First-principles data

Q: What does r2SCAN give for lanthanum oxytelluride (P-3m1)?
A: The formation energy is -3.20 eV per atom.

Q: What does r2SCAN, for the best-conducting or the mean polarisation give for Mn$_3$CoB$_4$ (Pm) (remark: above a zero of ε1 at 0.53 eV that is too damped to count)?
A: The energy of the lowest-lying plasmon mode for the most conducting or the mean polarization is 10.60 eV.

Experimentally, LiMgVO4 (Cmcm) has a volume of 10.80 Å³/atom (293 K, diffraction).
Q: What does r2SCAN+rVV10 give for LiMgVO$_4$ (Cmcm)?
A: The cell volume per atom is 10.6 Å^3/atom.

Q: What does r2SCAN+rVV10 give for the (001) surface of CuIn3P2S2 (P-4m2)?
A: The IP is 6.29 eV.

Task: estimate the AMSET without the carriers' screening of phonons (r2SCAN's bands fitted to HSE06's, with spin-orbit coupling) result for Cd$_2$ZnTe$_2$Se (Cmc2$_1$).
Answer: AMSET-calculated electron mobility μ$_e$ at 600 K 207 cm² V⁻¹ s⁻¹, maximum n-type power factor at 600 K (AMSET) 4.9 μW/(cm K²), Seebeck coefficient calculated with AMSET at 600 K and an electron concentration of 10¹⁹ cm⁻³ -140 uV/K, peak dimensionless figure of merit for electron carriers at 600 K with an assumed phonon thermal conductivity κ$_{ph}$ 0.24, electron drift mobility along the second-best axis at T = 600 K from AMSET 198 cm² V⁻¹ s⁻¹ and electron POP scattering rate at 600 K (undoped crystal) 65.3 per ps

Q: What does r2SCAN give for ZnIn$_2$SnN$_4$ (I-42m)?
A: The formation energy is -0.07 eV per atom.

Q: What does r2SCAN+rVV10 give for a (001)-oriented surface of Pd$_2$SnBi (Pmmn)?
A: The E$_{surf}$ is 0.91 J/m^2.

Q: What does HSE06 give for Cd3ZnS4 (P-43m)?
A: The calculated energy gap is 2.33 eV.

Q: What does r2SCAN give for ZnNi2O3(O2) (C2/m)?
A: The cell volume per atom is 10.6 Å^3/atom.

Q: What does a thermal average over PBEsol's bands (fitted to HSE06's, with spin-orbit coupling) give for Rb$_2$CdSnTe$_4$ (I-42m)?
A: The conduction-band conductivity mass m*$_σ$ based on HSE06 band energies is 0.397 mₑ.

Task: estimate the strained cells' levels (r2SCAN, without spin-orbit coupling) result for ordered Mg$_{0.25}$Cd$_{0.25}$Zn$_{0.5}$Te (I-42m).
Answer: CBM deformation potential E$_{def}$ 5.3 eV

Task: estimate the the Boltzmann equation for a metal (on r2SCAN's electron-phonon coupling, with PBEsol's spin-orbit correction) result for Ta$_4$N$_5$ (I4/m).
Answer: electron mean free path λ at 300 K (r2SCAN, with any SOC correction) 3.0 nm, resistivity due to electron-phonon scattering at 300 K 80.07 μΩ-cm, electrical resistivity of a square nanowire 8 nm wide at 300 K (r2SCAN, with any SOC correction) 54.4 μΩ-cm, Drude momentum relaxation time of electrons at 300 K in r2SCAN, with any spin-orbit coupling correction included 2.2 fs, r2SCAN electrical resistivity anisotropy ratio (max/min, including any SOC correction) 2.43 and minimum over directions of the phonon-limited resistivity ρ at 300 K (r2SCAN, with SOC correction if any) 48.69 μΩ-cm

When MgTiO3 (R-3) is measured, the bulk modulus is 161 GPa (single crystal, high-pressure single-crystal X-ray diffraction).
Q: What does r2SCAN+rVV10 give for geikielite (magnesium titanate) (R-3)?
A: The bulk modulus B$_0$ is 183 GPa.

Task: estimate the r2SCAN, for the best-conducting or the mean polarisation result for Sr2NbO4 (I4/mmm).
Answer: energy of the lowest-lying plasmon mode for the most conducting or the mean polarization 1.73 eV

Q: What does r2SCAN+U give for Cr$_2$(PO$_4$)(P$_2$O$_7$) (C2/c)?
A: The ρ is 3.24 g/cm3 and the energy relative to the most stable decomposition products is 12 meV/atom.

Q: What does r2SCAN give for ScRuP (Pnma) (spin-orbit: if heavy)?
A: The minimum over directions of the phonon-limited resistivity ρ at 300 K (r2SCAN, with SOC correction if any) is 50.02 μΩ-cm, the r2SCAN electrical resistivity anisotropy ratio (max/min, including any SOC correction) is 1.45, the r2SCAN Ziman electron-phonon resistivity at 77 K, SOC-corrected where applicable is 6.36 μΩ-cm, the phonon-limited TCR at 300 K (r2SCAN, including any SOC correction) is 0.396 % per K, the Drude momentum relaxation time of electrons at 300 K in r2SCAN, with any spin-orbit coupling correction included is 14.9 fs and the unscreened free-carrier plasma energy (r2SCAN meta-GGA, any SOC correction included) is 2.30 eV.

Task: estimate the r2SCAN result for ordered Mg$_{2.5}$Zn$_{0.5}$N$_2$ (Pmmn).
Answer: calculated energy gap 1.42 eV

Task: estimate the r2SCANh result for RaSrTi$_2$O$_6$ (P4/mmm) (remark: without LO-TO splitting).
Answer: highest phonon wavenumber at q = 0 (without LO–TO splitting) 724 1/cm

Q: What does self-consistent phonons (a learned potential corrected by r2SCAN, on DFT's structure as the potential relaxed it when warm) give for LiCaP (Pnma) (temperature: 300)?
A: The lowest static phonon frequency in the supercell at 300 K (SCPH, r2SCAN-corrected potential) is 76 1/cm, the static ω of the softest cell-doubling phonon (T = 300 K, SCPH, r²SCAN-corrected ML potential) is 76 1/cm, the static frequency of the lowest Γ-point optical phonon at 300 K from SCPH with an r2SCAN-corrected potential is 113 1/cm, the degree of anharmonicity at 300 K (SCPH, machine-learned potential corrected to r2SCAN) is 0.206, the V(300 K) from SCPH with an ML potential corrected to r²SCAN is 19.35 Å^3/atom and the vibrational contribution to the free energy at 300 K by SCPH with an interatomic potential corrected to the r2SCAN level is 12.4 meV/atom.

Task: estimate the r2SCAN result for Sc$_2$GeP (Cmcm) (remark: without scattering by electrons; metallic, and in good metals electrons carry most of the heat; the lattice part leaves out scattering by electrons, so may be too high).
Answer: κ$_{lat}$ along the a axis at 300 K from the phonon Boltzmann equation in r2SCAN 18.10 W/m-K, b-axis lattice thermal conductivity at 300 K from the Boltzmann transport equation with r2SCAN 6.04 W/m-K, lattice thermal conductivity along [001] at 300 K obtained by solving the BTE with r2SCAN force constants 18.28 W/m-K, average lattice thermal conductivity κ$_L$ at 300 K without isotope scattering (Boltzmann transport equation, r2SCAN) 14.74 W/m-K and r2SCAN Boltzmann-transport lattice thermal conductivity κ$_l$ along the best-conducting direction at 300 K 18.28 W/m-K

Task: estimate the r2SCAN result for CuCo$_4$InTe$_8$ (F-43m).
Answer: magnetization M 0.00 μB per atom

Q: What does r2SCAN give for Ca$_3$Pr$_3$Si$_4$ (Amm2)?
A: The bulk modulus B$_0$ is 57 GPa.

Task: estimate the r2SCAN result for a (112)-oriented surface of YMoB$_3$ (P2$_1$/m).
Answer: workfunction 3.33 eV

Task: estimate the r2SCAN result for BeSnP$_2$ (I-42d).
Answer: κ$_{lat}$ along the a axis at 300 K from the phonon Boltzmann equation in r2SCAN 36.96 W/m-K, b-axis lattice thermal conductivity at 300 K from the Boltzmann transport equation with r2SCAN 36.96 W/m-K, lattice thermal conductivity along [001] at 300 K obtained by solving the BTE with r2SCAN force constants 33.05 W/m-K, MFP below which phonons contribute 50% of κ$_{lat}$ at 300 K (r²SCAN, BTE) 431.2 nm, average lattice thermal conductivity κ$_L$ at 300 K without isotope scattering (Boltzmann transport equation, r2SCAN) 42.21 W/m-K and Γ$_{4ph}$/Γ$_{total}$ of heat-carrying phonons at 300 K (r2SCAN, BTE) 6.6 %

Q: What does HSE06 give for Zn2TaN3 (Cmc21)?
A: The lattice thermal conductivity κ$_a$ at 300 K (Boltzmann transport, HSE06 hybrid functional) is 20.47 W/m-K, the κ$_{ph}$,b (300 K, HSE06 BTE) is 21.12 W/m-K, the κ$_L$,c (300 K, BTE, HSE06) is 24.10 W/m-K, the phonon MFP at 50% of cumulative κ$_L$ at 300 K from the HSE06 Boltzmann transport equation is 115.6 nm, the HSE06-BTE average κ$_{lat}$ at 300 K with no isotope scattering is 22.80 W/m-K and the Γ$_{4ph}$/Γ$_{total}$ of heat-carrying modes (300 K, BTE, HSE06) is 6.4 %.

Task: estimate the r2SCAN+rVV10 result for Y$_2$AuIn (Fm-3m).
Answer: calculated energy gap 0.00 eV

Task: estimate the Boltzmann equation in the hybrid HSE06, with Pt's mass set to 40 result for ZnPt$_3$O$_6$ (Cmmm) (temperature: 300, mass of: Pt, mass: 40.0).
Answer: κ$_C$/(κ$_P$ + κ$_C$) at T = 300 K (phonon BTE, HSE06, mass substitution on one element) 2.00 %, relative contribution of four-phonon processes to the scattering of heat-carrying modes at 300 K, from the HSE06 Boltzmann transport equation with the atomic mass of one element modified 12.9 %, Λ$_{50}$% of κ$_L$ accumulation (300 K, BTE, HSE06, one element's mass changed) 17.6 nm, a-axis lattice thermal conductivity at 300 K (BTE, HSE06, atomic mass of one element modified) 17.72 W/m-K, κ$_{ph}$,b (300 K, HSE06 BTE, modified mass for one atomic species) 11.51 W/m-K and lattice thermal conductivity along the c axis at 300 K (BTE, HSE06) with the atomic mass of one element altered 25.65 W/m-K

Q: What does r2SCAN give for Ag$_2$Au$_3$Zn$_3$ (P4mm)?
A: The formation energy is -0.15 eV per atom.

Task: estimate the r2SCAN result for the (041) surface of YCu4Si2 (Cmmm).
Answer: workfunction 4.20 eV

Q: What does HSE06, without spin-orbit coupling give for Mg3ZnO4 (Cm)?
A: The calculated bandgap of the photodiode absorber is 4.32 eV.

Q: What does Boltzmann equation in r2SCAN give for Mg3CdS4 (Pmn21) (temperature: 300)?
A: The mean κ$_{lat}$ at T = 300 K obtained by solving the phonon Boltzmann equation with r2SCAN force constants is 8.98 W/m-K, the minimum over directions of the r2SCAN lattice thermal conductivity (LTC) at 300 K is 7.90 W/m-K, the κ$_L$,max/κ$_L$,min at 300 K (r2SCAN, BTE) is 1.23, the mean phonon Γ/ω at 300 K (r2SCAN BTE) is 1.02 % and the wave-like tunneling fraction of the lattice thermal conductivity at 300 K from the Boltzmann transport equation with r2SCAN is 2.16 %.

Q: What does r2SCAN give for Y4CoGa3 (Pmm2)?
A: The cell volume per atom is 23.1 Å^3/atom.